{"compound": "HfZr2TiO8", "space_group": "P-42m", "system": "(100) in-plane biaxial strain of +0.5%", "method": "r2SCAN meta-GGA", "lowest optical phonon at the zone centre (negative if imaginary) [cm⁻¹]": 112.0, "mean electronic relative permittivity": 5.240, "long-wavelength refractive index (mean over directions)": 2.289}
{"compound": "Co6ZnGaPb4", "space_group": "P6/mmm", "method": "HSE12s", "remark": "doubtful: the cell isn't fully relaxed", "volume [Å³/atom]": 20.6}
{"compound": "Ag2ZnSiSe4", "space_group": "Pc", "method": "r2SCAN meta-GGA", "mean electronic relative permittivity": 6.884, "long-wavelength refractive index (mean over directions)": 2.624}
{"compound": "Rh7Al", "space_group": "Fm-3m", "method": "HSE06 hybrid DFT", "density of states within about 0.2 eV of the Fermi level [states/eV per atom]": 0.809}
{"compound": "gallium(II) telluride", "space_group": "R-3m", "system": "-1.5% [11-20] uniaxial strain", "method": "HSE06+D3(BJ)", "volume [Å³/atom]": 28.6, "experiment": "unstrained GaTe (C2/m): volume = 29.94 Å³/atom (diffraction)"}
{"compound": "V2Co", "space_group": "I4/mcm", "method": "HSE06 hybrid DFT", "remark": "without LO-TO splitting", "top optical phonon [cm-1]": 358}
{"compound": "SiH3Br", "space_group": "Cmc21", "system": "at 2 GPa", "method": "HSE06+D3", "lattice constant a [Å]": 6.779, "lattice constant b [Å]": 5.426, "lattice constant c [Å]": 8.232, "density [g/cm³]": 2.435, "mean distance to the nearest neighbour [Å]": 1.623, "shortest distance from Br to its first shell of neighbours [Å]": 2.240}
{"compound": "PtAl7", "space_group": "C2/m", "method": "SCAN", "density of states within about 0.2 eV of the Fermi level [states/eV per atom]": 0.325}
{"compound": "Ba3In3Ge2SbO14", "space_group": "P321", "method": "r2SCAN meta-GGA", "lowest optical phonon at the zone centre (negative if imaginary) [cm⁻¹]": -47.63, "mean electronic relative permittivity": 3.406, "long-wavelength refractive index (mean over directions)": 1.845, "birefringence (extraordinary less ordinary index)": 0.030}
{"compound": "Cu2HgGeSe3Te", "space_group": "Cm", "method": "PET-OMAD-S (machine-learned potential)", "energy of formation [eV/atom]": -0.19}
{"compound": "NaMgBN2", "space_group": "I-4m2", "method": "DD-RSH-CAM", "calculated band gap [eV]": 4.67}
{"compound": "Rb4SeTe", "space_group": "R-3m", "system": "(11-20) in-plane biaxial strain of -3.6%", "method": "GGA-PBEsol", "lowest optical phonon at the zone centre (negative if imaginary) [cm⁻¹]": 32.83, "mean electronic relative permittivity": 3.515, "long-wavelength refractive index (mean over directions)": 1.875}
{"compound": "Mo2BP", "space_group": "P63/mmc", "method": "GGA-PBEsol", "bulk modulus [GPa]": 253}
{"compound": "GeTiO4", "space_group": "Cc", "method": "G0W0+BSE", "remark": "doubtful: the step to a band edge, which was taken from another method's bands, may not hold here", "energy of the lowest bright exciton [eV]": 5.244}
{"compound": "BiSb3P4Te4", "space_group": "P1", "method": "r2SCAN+D3(BJ)", "volume [Å³/atom]": 31.7}
{"compound": "In2GaAsP2", "space_group": "Imm2", "method": "PET-MAD-S 1.6 (machine-learned potential)", "volume [Å³/atom]": 24.7}